| Crystal | Space group | lab value | Functional | Formation energy from the elements [eV per atom] |
|---|---|---|---|---|
| CdGa2Ge2Te2I2 | P-3m1 | - | r2SCAN+D4 | -0.42 |
| ZrBe13 | Fm-3c | - | DFT-r2SCAN | -0.21 |
| NaTaB2O6 | Cm | - | DFT-HSE06 | -2.61 |
| NaMgP | P4/nmm | - | r2SCAN+rVV10 | -0.76 |
| SiCl2 | Pnma | - | optB86b-vdW | -1.11 |
| La2MgSi2 | P4/mbm | - | r2SCAN+rVV10 | -0.73 |
| S3BrCl | Pc | - | r2SCAN+rVV10 | -0.05 |
| CaMoAs2 | P63/mmc | - | DFT-r2SCAN | -0.74 |
| NaLiSO4 | P212121 | - | DFT-r2SCAN | -2.00 |
| TiMo | Imma | - | DFT-PBE | -0.12 |
| NaSrHg2 | Amm2 | - | DFT-r2SCAN | -0.38 |
| NaPdPb | P21/m | - | DFT-PBEsol | -0.22 |
| ScSbTe | P4/nmm | - | r2SCAN+rVV10 | -1.00 |
| Li2NbSbO6 | C2 | - | DFT-r2SCAN | -2.25 |
| 2H-MoTe2 | P63/mmc | MoTe2 (P21/m): formation enthalpy -84 kJ/mol (powder, 298.15 K, quoted from O'Hare and Hope) | optB86b-vdW | -0.25 |
| ScNbB4 | Immm | - | DFT-r2SCAN | -0.95 |
| AgMgScBr6 | P312 | - | optB86b-vdW | -1.36 |
| TlOH | P213 | TlOH (phase not stated): formation enthalpy -238.9 kJ/mol (298 K) | r2SCAN+rVV10 | -0.88 |
| defect pyrochlore NaSbO3 | - | - | DFT-r2SCAN | -1.75 |
| YNi3Be2 | P6/mmm | - | r2SCAN+rVV10 | -0.45 |
| Ba2Pb | P63/mmc | Ba2Pb (Pnma): formation enthalpy -201 kJ/mol, or -0.694 eV/atom | DFT-r2SCAN | -0.70 |
| GeP2 | P-421m | - | r2SCAN+rVV10 | -0.01 |
| PbMgGe2O6 | C2/c | - | DFT-r2SCAN | -1.99 |
| LiBiTe2 | R-3m | - | r2SCAN+rVV10 | -0.60 |